Calculated properties

When CaIrO$_3$ (space group Cmcm) is calculated with vdW-DF2, the average volume per atom is 12.2 A^3/atom. Measurements on it find a volume of 11.31 Å³/atom (293 K, diffraction).